compound; symmetry; system; functional; remark; calculated band gap Eg [eV]; experiment
CuInSO; C2/m; -; LDA+U; -; 0.53; -
Ba2MnZn2As2O2; I4/mmm; +0.5% biaxial strain in the (001) plane; DFT (r2SCAN); -; 0.00; -
Mg2ZnN2; I4/mmm; at 12 GPa; LDA (VWN); doubtful: the gap is so narrow that the bands may be crossed or inverted; 0.13; -
KRb3Sr4As4; I4mm; -; DFT (r2SCAN); -; 1.27; -
Hg3ZnS4; I-42m; -; DFT (r2SCAN); -; 0.37; -
HgAlSeI; P3m1; on the lattice of HgAlTeI; WC; -; 0.34; -
w-boron arsenide; -; at 16 GPa; GLLB-SC; -; 1.48; BAs (zincblende, F-43m) at ambient pressure: band gap 1.82 eV
TiW2Co; Imm2; -; DFT (r2SCAN); -; 0.00; -
PdAlSn; F-43m; -; TPSS; -; 0.00; -
Cs2BaCl4; I4/mmm; -; PBEsol+D3(BJ); -; 4.69; -
Mn2CoGa; P4mm; -; DFT (PBEsol); doubtful; 0.00; Mn2CoGa (F-43m): band gap 0 eV (metallic, no gap)
ordered Sc0.5Ga0.5N; P2/m; -2.4% biaxial strain in the (100) plane; hybrid DFT (HSE06); -; 2.49; -
Sb2Se2Te; R-3m; -; HSE03; -; 0.62; -
Mg3Si2; P4/mbm; -; BEEF-vdW; -; 0.00; -
Sn2GeSiO8; C2/m; -; DFT-LDA; -; 1.73; -
Y2ZnGa3; P3m1; -; DFT-LDA; -; 0.00; -
CsRbGeBr4; I4mm; -1% biaxial strain in the (110) plane; HSEsol; -; 1.63; -
Cd2Pb3S3Se2; Imm2; on the lattice of Cd2Hg3S3Se2; r²SCAN+rVV10; -; 0.53; -
TiIrNiZn; I-4m2; -; hybrid DFT (HSE06); -; 0.00; -
SrPtO3; Cmcm; -; evGW@r²SCAN; -; 3.29; -
Si6C3Sn2Ge; Fmm2; -; hybrid DFT (HSE06); -; 0.35; -
Ca5B3O9F; Cm; at 8 GPa; DFT-LDA; -; 4.43; -
Pd2Cu2Zn; I4/mmm; -; WC; -; 0.00; -
KTlSr2Br6; R3; -; hybrid DFT (HSE06); -; 5.15; -
Cs2RbMg3H9; R-3m; -3% uniaxial strain along [11-20], other dimensions held; DFT (PBEsol); -; 2.75; -
inverse spinel cadmium stannate; Imma; -; HISS; -; 2.78; -
MgHgTe2; P-4m2; -0.5% biaxial strain in the (001) plane; B3LYP+SOC; -; 1.23; -
BaAg2S2; I41/amd; -; Hartree-Fock; -; 9.16; -
AlGa3PAsSb2; Pm; -; DFT (r2SCAN); -; 0.45; -
Cs2Na2OIBr; I4mm; -; hybrid DFT (HSE06); -; 2.79; -
MgBePb2As4; I-4; -; hybrid DFT (HSE06); -; 0.38; -
TaCoGe; F-43m; -; OFR2; -; 1.31; -